Simulation summary

CaPd3O4 (Pm-3n, no. 223); r²SCAN; magnetization M: 0.00 μB/atom
K2NiF4-type potassium tetrafluorocobaltate(II) (I4/mmm, no. 139), double counting: following, kelvin: 600; r2SCAN+DMFT at 600 K, paramagnetic; largest long-lived local moment along one axis in paramagnetic DMFT: 2.93 μB; maximum DMFT instantaneous local moment √⟨m_z²⟩: 2.94 μB
Tl4SI2 (Pbam, no. 55), (041) slab; r2SCAN+rVV10; surface energy σ: 0.20 J m⁻²
CsCO2N4 (P-1, no. 2); HSE06; theoretical direct band gap: 2.69 eV
PtBe4Al (F-43m, no. 216); r²SCAN; ρ_calc: 7.24 g/cm³; energy above the convex hull of competing phases: 14 meV per atom; energy of cohesion: 4.55 eV/atom; DOS at E_F: 0.17 per eV per atom
GaAl2N3 (Cmc2_1, no. 36); AFQMC on cohesion (against r2SCAN); change in cohesive energy on going from DFT to auxiliary-field QMC: 0.06 eV/atom
Hf2BN (Cmcm, no. 63); r²SCAN; bulk modulus: 237 GPa
SrCa2MgSi2O8 (P-3); derived from diffusion Monte Carlo on cohesion (with LDA's fixed nodes) and from the RPA on formation and cohesion (on r2SCAN's orbitals); RPA underestimation of the cohesive energy: 0.25 eV/atom
K2CuCl4·2H2O (P4_2/mnm, no. 136); r2SCAN+rVV10; largest atomic magnetic moment: 0.67 μB; magnetic polarization J: 0.06 T; min(E_non-FM) − E_FM: 1 meV per magnetic atom
MnFe (Pmma), (102) surface; r²SCAN; surface energy σ: 1.98 J m⁻²
NbMn2 (P6_3/mmc, no. 194), (10-10) slab; r²SCAN; work function: 4.02 eV
Ga4GeO7 (Pmn2_1, no. 31); r²SCAN; volume: 14.4 Å³ per atom
Ti2NbTl (P4/mmm, no. 123); r²SCAN; volume: 18.5 Å³ per atom
GeI3 (R-3), (11-20) surface; r2SCAN+rVV10; surface energy σ: 0.13 J m⁻²
HfMoMn (Imma, no. 74), double counting: fixed, kelvin: 600; r2SCAN+DMFT at 600 K with a fixed double counting, paramagnetic; charge gap of the paramagnetic DMFT solution: 0.0 eV
CaHfGeO5 (C2/c, no. 15); r²SCAN; E_form: -3.01 eV/atom
Ca3Y4O9 (R32, no. 155); r2SCAN+rVV10; rigidity modulus: 51 GPa; elastic modulus (E): 136 GPa
ZrFe3Co3Ga6 (P-1, no. 2); r²SCAN; volume: 13.6 Å³ per atom
Ba2RhO4 (I4/mmm); r²SCAN; rigidity modulus: 50 GPa; elastic modulus (E): 132 GPa
TmNiAl2 (Cmcm, no. 63); r²SCAN (remark: 4f moments left out); magnetization M: 0.00 μB/atom
LaCrGe3 (P6_3/mmc, no. 194); r²SCAN; largest atomic magnetic moment: 2.78 μB; magnetic polarization J: 0.00 T; absolute value of the spin polarization at E_F: 0.00 %; min(E_non-FM) − E_FM: -58 meV per magnetic atom [experimental value: ordered moment = 1.22 μB (hexagonal BaNiO3-type, for Cr, neutron diffraction), saturation moment per atom = 0.25 μB (hexagonal)]
MgZrN2 (I4_1/amd, no. 141); derived from r2SCAN and from AFQMC on cohesion (with the RPA's size correction); AFQMC cohesive energy density: 0.518 eV/Å³
Mn5SiB2 (I4/mcm, no. 140), u: 6.7, double counting: fixed, bands: r2scan, kelvin: 600; r2SCAN+DMFT at 600 K with U = 6.7 eV and a fixed double counting; spectral weight on magnetic ions normalised to the total at the poorer edge of the DMFT energy gap, assigned 0 if there is no gap or a broad band sets it: 0.00 %
chalcopyrite CaGeN2; derived from G₀W₀@HSE06; E_g(G0W0) − E_g(HSE06): 0.58 eV